Computed values

r²SCAN run on PdF₄ (palladium tetrafluoride) in Fdd2, No. 43, +0.8% biaxial strain in the (001) plane finished: lattice constant a = 9.233 Å, lattice constant b = 9.501 Å, lattice constant c = 5.728 Å, density = 4.823 g/cm³, mean distance to the nearest neighbour = 1.885 Å, shortest distance from Pd to its first shell of neighbours = 1.844 Å [experiment: PdF4 (Fdd2): a = 9.37 Å (296 K, X-ray powder diffraction, on the paper's own axes)]
r²SCAN run on TiCr5 in C2/m, -0.8% biaxial strain in the (010) plane finished: lattice constant a = 8.612 Å, lattice constant b = 4.098 Å, lattice constant c = 4.945 Å, density = 7.149 g/cm³, mean distance to the nearest neighbour = 2.460 Å, shortest distance from Ti to its first shell of neighbours = 2.472 Å
r2SCAN+D3(BJ) run on SiP in R-3m, -1% biaxial strain in the (0001) plane finished: lattice constant a = 3.481 Å, lattice constant c = 22.72 Å, density = 2.467 g/cm³, mean distance to the nearest neighbour = 2.244 Å, shortest distance from P to its first shell of neighbours = 2.244 Å, longest distance from P to its first shell of neighbours = 2.244 Å [experiment: unstrained SiP (Cmc21): density = 2.4 g/cm³ (powder)]
r²SCAN run on SnCd₂SiAs₄ in I-4, No. 82 finished: lattice constant a = 6.025 Å, lattice constant c = 11.50 Å, density = 5.339 g/cm³, mean distance to the nearest neighbour = 2.471 Å
r²SCAN run on B2 MnPd in Pm-3m (remark: not the ground state) finished: lattice constant a = 3.111 Å, density = 8.902 g/cm³, mean distance to the nearest neighbour = 2.694 Å, shortest distance from Pd to its first shell of neighbours = 2.694 Å, longest distance from Pd to its first shell of neighbours = 2.694 Å [experiment: a = 3.16 Å (β, CsCl type, approximate)]
HSE06 run on Zn₃BeO₄ in I-42m, No. 121 finished: lattice constant a = 4.386 Å, lattice constant c = 8.636 Å, density = 5.381 g/cm³, mean distance to the nearest neighbour = 1.783 Å, shortest distance from Be to its first shell of neighbours = 1.668 Å, longest distance from Be to its first shell of neighbours = 1.668 Å
HSE06 run on Cs2Al2P2S in C2/m, -2% biaxial strain in the (001) plane finished: lattice constant a = 12.86 Å, lattice constant b = 3.899 Å, lattice constant c = 8.777 Å, density = 3.594 g/cm³, mean distance to the nearest neighbour = 2.613 Å, shortest distance from Cs to its first shell of neighbours = 3.374 Å
r²SCAN run on Al₃GaP₃Sb in Amm2, No. 38 finished: lattice constant a = 3.989 Å, lattice constant b = 7.991 Å, lattice constant c = 11.28 Å, density = 3.374 g/cm³, mean distance to the nearest neighbour = 2.406 Å
r²SCAN run on RuLaNAs in P4/nmm, No. 129 finished: lattice constant a = 4.079 Å, lattice constant c = 8.316 Å, density = 7.892 g/cm³, mean distance to the nearest neighbour = 2.130 Å
r²SCAN run on Mg2SSe in P-4m2, -1.2% uniaxial strain along [001] finished: lattice constant a = 4.120 Å, lattice constant c = 5.718 Å, density = 2.732 g/cm³, mean distance to the nearest neighbour = 2.487 Å, shortest distance from S to its first shell of neighbours = 2.465 Å, longest distance from S to its first shell of neighbours = 2.465 Å
r²SCAN run on RhTiAs in F-43m, No. 216 finished: lattice constant a = 5.856 Å, density = 7.466 g/cm³, mean distance to the nearest neighbour = 2.536 Å
r²SCAN run on SnGeSi in P-3m1, +3% biaxial strain in the (0001) plane finished: lattice constant a = 4.285 Å, lattice constant c = 10.14 Å, density = 4.521 g/cm³, mean distance to the nearest neighbour = 2.482 Å, shortest distance from Si to its first shell of neighbours = 2.404 Å, longest distance from Si to its first shell of neighbours = 2.562 Å